{"compound": "AgPtTi", "space_group": "I4mm", "method": "HSE06 hybrid DFT", "remark": "without LO-TO splitting", "highest phonon wavenumber at q = 0 (without LO–TO splitting) [cm⁻¹]": 245}
{"compound": "CaCu2Sr", "space_group": "Fm-3m", "method": "DFT-LDA", "remark": "without LO-TO splitting", "highest phonon wavenumber at q = 0 (without LO–TO splitting) [cm⁻¹]": 179}
{"compound": "CaF2-type NiSi2", "system": "+4.5% shear strain between [110] and [001]", "method": "MACE-MPA-0 (machine-learned potential)", "remark": "without LO-TO splitting", "highest phonon wavenumber at q = 0 (without LO–TO splitting) [cm⁻¹]": 286}
{"compound": "hexagonal FeGe", "space_group": "P6/mmm", "system": "-1.5% biaxial strain in the (10-10) plane", "experimental value": "unstrained FeGe (cubic B20, P213): highest zone-centre phonon = 290 cm⁻¹ (single crystal, far-infrared reflectivity)", "method": "r2SCAN meta-GGA", "remark": "without LO-TO splitting", "highest phonon wavenumber at q = 0 (without LO–TO splitting) [cm⁻¹]": 313}
{"compound": "Ir3Mo", "space_group": "P63/mmc", "system": "+1.5% biaxial strain in the (0001) plane, other dimensions held", "method": "r2SCAN meta-GGA", "remark": "without LO-TO splitting", "highest phonon wavenumber at q = 0 (without LO–TO splitting) [cm⁻¹]": 206}
{"compound": "CGe4SiSn2", "space_group": "Fmm2", "system": "+2.4% uniaxial strain along [001], other dimensions held", "method": "HSE06 hybrid DFT", "remark": "without LO-TO splitting", "highest phonon wavenumber at q = 0 (without LO–TO splitting) [cm⁻¹]": 556}
{"compound": "AlNO4", "space_group": "I-4", "method": "DFT (PBEsol)", "remark": "without LO-TO splitting", "highest phonon wavenumber at q = 0 (without LO–TO splitting) [cm⁻¹]": 941}
{"compound": "AgAlSe2", "space_group": "P42/m", "method": "MACE-MPA-0 (machine-learned potential)", "remark": "without LO-TO splitting", "highest phonon wavenumber at q = 0 (without LO–TO splitting) [cm⁻¹]": 398}
{"compound": "CaCdMg2O4", "space_group": "Cmmm", "system": "+1.5% biaxial strain in the (001) plane", "method": "r2SCAN+D3(BJ)-ATM", "remark": "without LO-TO splitting", "highest phonon wavenumber at q = 0 (without LO–TO splitting) [cm⁻¹]": 578}
{"compound": "In4SSe5", "space_group": "C2/m", "method": "PET-MAD-S 1.6 (machine-learned potential)", "remark": "without LO-TO splitting", "highest phonon wavenumber at q = 0 (without LO–TO splitting) [cm⁻¹]": 227}
{"compound": "Cr4TaTi", "space_group": "F-43m", "system": "-2% biaxial strain in the (110) plane", "method": "r2SCAN meta-GGA", "remark": "without LO-TO splitting", "highest phonon wavenumber at q = 0 (without LO–TO splitting) [cm⁻¹]": 436}
{"compound": "Ag3Ti", "space_group": "P63/mmc", "system": "-1% biaxial strain in the (0001) plane", "method": "DFT (PBEsol)", "remark": "without LO-TO splitting", "highest phonon wavenumber at q = 0 (without LO–TO splitting) [cm⁻¹]": 209}
{"compound": "Ge2Y", "space_group": "P6/mmm", "system": "on the lattice of YSi2", "method": "DFT (PBEsol)", "remark": "without LO-TO splitting", "highest phonon wavenumber at q = 0 (without LO–TO splitting) [cm⁻¹]": 299}
{"compound": "NbS4W", "space_group": "P-6m2", "method": "GFN1-xTB (tight binding)", "remark": "without LO-TO splitting", "highest phonon wavenumber at q = 0 (without LO–TO splitting) [cm⁻¹]": 434}
{"compound": "FrRb2I2Br", "space_group": "Cm", "method": "DFT (PBEsol)", "remark": "without LO-TO splitting", "highest phonon wavenumber at q = 0 (without LO–TO splitting) [cm⁻¹]": 94}
{"compound": "AuLiTlY", "space_group": "F-43m", "method": "DFT-LDA", "remark": "without LO-TO splitting", "highest phonon wavenumber at q = 0 (without LO–TO splitting) [cm⁻¹]": 309}